According to DFT-r2SCAN, anilite (Cu<sub>7</sub>S<sub>4</sub>) has a compression modulus of 90 GPa.
According to DFT-r2SCAN, scheelite HoVO<sub>4</sub> has a compression modulus of 164 GPa. Measurements on it find a bulk modulus of 160 GPa (powder, high-pressure XRD in argon).
According to DFT-r2SCAN, the manganese indium aluminum sulfide MnInAlS<sub>4</sub> in I-4 has a compression modulus of 39 GPa.
According to DFT-r2SCAN, the strontium niobium oxide Sr<sub>3</sub>Nb<sub>4</sub>O<sub>12</sub> in Im-3m has a compression modulus of 172 GPa.
According to DFT-r2SCAN, MgInF5 in C2/c has a compression modulus of 94 GPa.
According to DFT-r2SCAN, KBa4Sb3O in I4/mcm has a compression modulus of 27 GPa.
According to DFT-r2SCAN, FeRh2Se4 in C2/m has a compression modulus of 80 GPa.
At the r²SCAN+rVV10 level, In2Te5 in C2/m shows a compression modulus of 20 GPa.